DFT results

With DD-RSH-CAM, we obtain for Cs1 Rb1 S2 (space group Pmc21, #26) a computed VBM–CBM gap of 4.1 eV. Calculations on Cu2 Ge1 S1 Se1 Te2 Zn1 (space group Cm, #8) with HSE06 (remark: doubtful) yield a computed VBM–CBM gap of 0.5 eV. Calculations on AgRhSe2 (space group R-3m) with TM yield a cell volume per atom of 19 Å³/atom. Calculations on Ag1 Au2 C6 Li1 Na2 (space group C2, #5) with HSE06 yield a cell volume per atom of 20 Å³/atom. With vdW-DF-cx, we obtain for HfCrSi2C4 (space group P3m1) a magnetization M of 0.3 μB per atom. With HSE06, we obtain for Cu2 S1 Se3 Si1 Zn1 (space group Cm, #8) (biaxially strained by +1.6% in the (001) plane, cell otherwise fixed) an average nearest-neighbor distance of 2.294 Å, a minimum first-shell distance around Se of 2.308 Å and a maximum first-shell bond length around selenium of 2.536 Å. Calculations on h-BN-type MgO ((11-20) biaxial strain, ε = -0.75%) with r2SCAN yield an a-axis lattice constant of 3.467 Å, a c of 4.143 Å, a theoretical density of 3.080 g/cc, an average nearest-neighbor distance of 2.009 Å, a minimum first-shell distance around O of 2.009 Å and a maximum first-shell bond length around oxygen of 2.072 Å. In experiments on unstrained MgO (Fm-3m), the density is 3.584 g/cm³ (X-ray diffraction). With r2SCAN, we obtain for Mn1 O3 Zr1 (space group R-3, #148) a computed VBM–CBM gap of 2.9 eV. Calculations on Bi1 In1 Sb2 Se6 (space group R3m, #160) with rVV10 (remark: doubtful: the gap is so narrow that the bands may be inverted) yield a hole eff. mass (directional harmonic avg.) of 0.239 m_e. Calculations on Pb2SnSe3 (space group Pmmn) (on the lattice of Pb2SnS3) with LDA yield a computed VBM–CBM gap of 0.0 eV. When Pb2SnSe3 (alloy, Fm-3m) is measured, the band gap is 0.1 eV (film, doped, 2 K, infrared Landau-level magneto-spectroscopy). Calculations on Au2 Hg1 S1 Se3 Si1 (space group Cm, #8) with r2SCAN yield a cell volume per atom of 25 Å³/atom. With PBEsol, we obtain for Hf2CSn MAX phase (space group P63/mmc) (+4.5% shear strain between [1-100] and [0001]) (remark: without LO-TO splitting) a top zone-centre optical mode of 614 cm-1. With MS-B86bl, we obtain for Al1 Zn1 Zr2 (space group Pmmm, #47) a N(E) within ~0.2 eV of E_F of 0.708 states/eV per atom and an average Fermi velocity of 3.420 10⁵ m/s. With PBEsol+SOC, we obtain for zincblende SiGe (space group F-43m, #216) (ε_[110] = +1%, uniaxial) a computed VBM–CBM gap of 0.3 eV. In experiments on Si0.5Ge0.5 (alloy, amorphous), the optical gap is 1.45 eV (film, hydrogenated a-Si,Ge:H, about 50 at.% Ge, glow discharge, Tauc plot). With GFN1-xTB (tight binding), we obtain for 3R-MoSe2 (space group R3m, #160) ((0001) biaxial strain, ε = +2.4%) (remark: doubtful: it relaxed to a cell whose proportions differ from the given one's by over 8%) a strain energy per atom of 11.00 meV per atom and an average in-plane stress (tensile positive) of 3.497 GPa. With r2SCAN, we obtain for Br1 Ca1 P1 Sr1 (space group R3m, #160) a lowest q = 0 optical phonon frequency ν_opt (minus sign if imaginary) of 72.15 cm-1, a lattice thermal conductivity at 300 K, averaged over x, y and z of 1.911 W m-1 K-1, an in-plane (⊥ c) lattice thermal conductivity at 300 K of 2.227 W m-1 K-1, a c-axis κ_lat at 300 K of 1.280 W m-1 K-1 and an average κ_L at 300 K (isotopically pure) of 1.925 W m-1 K-1.